SevenNet-0 (machine-learned potential) gives Sn₆PbSi₃ in Cm, #8 a formation energy of 0.18 eV per atom.
r2SCAN+rVV10 predicts that ordered Ta₁.₆Nb₀.₄B in C2/m, #12 has a density of states within about 0.4 eV of the Fermi level of 0.574 states/eV per atom.
MACE-MPA-0 (machine-learned potential) gives Cd₄AgGaO₆ in P2/m, #10 a lowest optical phonon at the zone centre (negative if imaginary) of -103.8 cm⁻¹.
GFN1-xTB (tight binding) predicts that PbGe7 in Pmm2 has a density of states within about 0.2 eV of the Fermi level of 0.051 states/eV per atom.
PBE+D3(BJ) predicts that In₄TeSeS₂ in P3m1, #156 (+3% biaxial strain in the (0001) plane) has a strain normal to the (0001) plane of -2.681 %.
PET-OMat-S (machine-learned potential) gives B1 lead(II) selenide (-0.8% biaxial strain in the (001) plane) a volume of 29.6 Å³ per atom. Measurements on unstrained PbSe (Fm-3m) find a volume of 28.67 Å³/atom (298 K, diffraction).
PBE gives MgAgAuSn in F4̄3m, #216 (remark: doubtful) a mean Fermi velocity of 9.031 10⁵ m/s.
PBE gives FePtCo in Imm2, #44 a calculated band gap of 0.00 eV.